Simulation summary

We ran DFT-PBEsol on TiFe2Pb in Fm-3m, cubic and found that its volume is 13.9 Å3/atom.
We ran DFT-r2SCAN on chalcostibite CuSbS2 in Pnma, orthorhombic (-1.5% (001) biaxial strain) and found that its lattice parameter along the a axis is 5.991 Å, its lattice parameter b is 3.735 Å, its c-axis lattice parameter is 14.75 Å, its crystal density is 5.018 g/cc, its average nearest-neighbor distance is 2.317 Å and its minimum first-shell distance around Cu is 2.271 Å. As measured, CuSbS2 (orthorhombic chalcostibite, Pnma) has a = 6.021, b = 3.802, c = 14.501 Å (powder XRD, on the paper's own axes). As measured, unstrained CuSbS2 (orthorhombic, Pnma) has a density of 4.98 g/cm³.
When Hf2GaN in R3m, rhombohedral is calculated with MACE-MPA-0 (machine-learned potential), the volume is 15.6 Å3/atom.
We ran TASK on YClBr2 in C2/m, monoclinic (+2.25% (001) biaxial strain) and found that its calculated bandgap is 5.65 eV.
We ran DFT (LDA) on Hg5ZnSe2Te4 in P3m1, trigonal and found that its E_f is -0.19 eV atom⁻¹.
We ran r2SCAN+D4 on Lu3CuO6 in P-1, triclinic (remark: doubtful) and found that its one-third of the trace of the high-frequency dielectric tensor is 5.930 and its static refractive index n(0) averaged over directions is 2.435.
When CuAgZnIn in F-43m, cubic is calculated with HSE12, the compression modulus is 89 GPa.
When γ-InSe (-1% strain applied along the [1-100] axis) is calculated with HSE06+D3, the c-axis lattice parameter is 25.79 Å, the crystal density is 5.372 g/cc, the average nearest-neighbor distance is 2.632 Å, the minimum first-shell distance around Se is 2.632 Å, the largest Se–ligand distance in the first coordination shell is 2.638 Å and the average lateral strain is 0.187 %. When unstrained InSe (gamma polytype, rhombohedral, R3m) is measured, a = 4.002, c = 24.961 Å (X-ray diffraction). When unstrained InSe (rhombohedral, R3m) is measured, the density is 5.53 g/cm³.
We ran SevenNet-l3i5 (machine-learned potential) on Nb2VFe3Ir3Ni3 in P-1 and found that its modulus of rigidity (Hill average) is 63.47 GPa, its Hill-averaged Young's modulus is 175.0 GPa, its maximum zone-centre vibrational frequency of the computational cell is 259.5 cm⁻¹, its alloy formation enthalpy from the Pmmm parent compounds VFeIrNi and NbFeIrNi is -11.28 meV per atom, its ν_VRH is 0.378 and its longitudinal acoustic velocity (polycrystalline average) is 5.175 km s⁻¹.
When foordite SnNb2O6 ((001) plane strained biaxially by -4.5%, remaining dimensions unchanged) is calculated with r2SCAN+D3(BJ)-ATM, the calculated bandgap is 1.59 eV. Measurements on unstrained SnNb2O6 (C2/c) find an optical gap of 2.33 eV (roughly, with about 2.45 eV in most powders from a flux, at an unstated temperature, by diffuse reflectance).
When MnPbSeTe in Pmn2_1, orthorhombic is calculated with rVV10 (remark: not the ground state), the volume is 31.1 Å3/atom.
We ran DFT-r2SCAN on Sr2PbSiCl2 in C2/c, monoclinic and found that its volume is 31.6 Å3/atom.
We ran DFT-HSE06 on SrMg2P2 in I4/mmm, tetragonal and found that its E_f is -0.94 eV atom⁻¹.
When Ta2CoAl3 in R-3m is calculated with WC (remark: without LO-TO splitting), the maximum zone-center phonon frequency (no LO-TO splitting) is 563 cm⁻¹.
We ran HISS+SOC on MoCo2 in Cmcm, orthorhombic (pressure: 15 GPa) and found that its near-Fermi-level density of states (DOS, window half-width ≈ 0.2 eV) is 0.477 states/eV per atom.
When NiSbO2 in C2221 is calculated with DFT-r2SCAN, the largest O–ligand distance in the first coordination shell is 2.268 Å.
When AgCuAl2O4 in P-6m2, hexagonal ((0001) plane strained biaxially by -3.6%, remaining dimensions unchanged) is calculated with M06-SX, the calculated Eg^dir is 3.850 eV.
We ran PET-OMAD-S (machine-learned potential) on Ga6AsSb5 in P3m1, trigonal and found that its compression modulus is 50 GPa.
We ran DFT-r2SCAN on MgHfCu2Ga2 in P-3m1, trigonal and found that its crystal density is 8.150 g/cc, its average nearest-neighbor distance is 2.588 Å, its lattice parameter along the a axis is 4.227 Å, its c-axis lattice parameter is 6.180 Å and its average Hf-site bond length (14 nearest neighbors) is 2.867 Å.
When SrMgZn4 in P6/mmm, hexagonal is calculated with PBEsol+D3, the near-Fermi-level density of states (DOS, window half-width ≈ 0.2 eV) is 0.411 states/eV per atom.
When Pb3Hg2SSe4 in R3m, rhombohedral is calculated with DFT-HSE06, the calculated Eg^dir is 0.855 eV and the harmonic average of the effective mass of holes over crystal directions is 0.648 m₀.
When Co8N in Fm-3m, cubic (at the lattice parameters of Mn8N) is calculated with DFT-r2SCAN, the magnetic moment is 1.69 Bohr magnetons per atom.
When InGeTe2 in R-3m is calculated with WC+SOC, the near-Fermi-level density of states (DOS, window half-width ≈ 0.2 eV) is 0.431 states/eV per atom and the mean Fermi velocity ⟨vF⟩ is 7.212 10⁵ m/s.
When Zr2TiCu in P4/mmm is calculated with DFT-r2SCAN, the lattice parameter along the a axis is 3.098 Å, the c-axis lattice parameter is 7.806 Å, the crystal density is 6.515 g/cc and the average nearest-neighbor distance is 2.893 Å.
We ran TM on Si4Ge3C in P-43m, cubic and found that its volume is 17.7 Å3/atom.
When tetragonal GeP is calculated with DFT-PBEsol, the c13 is 20.85 GPa, the c33 is 157.8 GPa, the c44 is 35.71 GPa, the ν_VRH is 0.221, the longitudinal acoustic velocity (polycrystalline average) is 5.874 km s⁻¹ and the polycrystalline transverse sound velocity is 3.518 km s⁻¹.
We ran DFT-r2SCAN on BaEu4Ca in P4/mmm, tetragonal and found that its compression modulus is 13 GPa.
We ran MACE-MPA-0 (machine-learned potential) on Hf2S in P6_3/mmc, hexagonal (+0.75% (0001) biaxial strain) and found that its wavenumber of the lowest-lying optical phonon at the Brillouin zone centre (negative if imaginary) is 61.61 cm⁻¹.
We ran DFT-HSE06 on BaLaMnO4 in I4mm, tetragonal and found that its E_f is -2.74 eV atom⁻¹.
We ran MACE-MPA-0 (machine-learned potential) on ZrIr2Zn in P4/mmm, tetragonal and found that its volume is 15.7 Å3/atom.
We ran DFT-PBEsol on CaHfAu2 in P4/mmm, tetragonal and found that its c13 is 67.33 GPa, its c33 is 143.6 GPa, its c44 is 35.72 GPa, its free-carrier plasma energy averaged over all directions is 4.579 eV, its in-plane Drude plasma frequency is 5.237 eV and its ħω_p,c is 2.840 eV.
When Na2CdZnP2 in P-6m2, hexagonal is calculated with PET-OMat-S (machine-learned potential), the compression modulus is 34 GPa.